With r2SCAN+U, we obtain for InNiTlF6 in P312, No. 149 a mean Bader basin volume (Tl) of 32.0 Å³, a mean Bader basin volume (Ni) of 8.9 Å³, a mean Bader basin volume (In) of 11.5 Å³ and a mean Bader basin volume (F) of 16.0 Å³.
With r²SCAN, we obtain for Pd2V2C in R-3m, No. 166 a mean Bader basin volume (V) of 9.0 Å³, a mean Bader basin volume (Pd) of 16.9 Å³ and a mean Bader basin volume (C) of 9.9 Å³.
With r²SCAN, we obtain for RhPt2Sb in P4/mmm, No. 123 a states at Fermi level with spin-orbit coupling of 0.55 per eV per atom.
With r²SCAN, we obtain for Li2O2 in Pnma a shear modulus of 49.4 GPa, a Young's modulus of 123 GPa, a Poisson ratio of 0.25, a density of 2.37 g/cm³, a hydrostatic bulk modulus of 81.7 GPa and a universal anisotropy index of 2.5. When Li2O2 (P63/mmc) is measured, the density is 2.3 g/cm³ and the bulk modulus is 94.77 GPa (powder, synchrotron XRD in a diamond anvil cell to 57 GPa).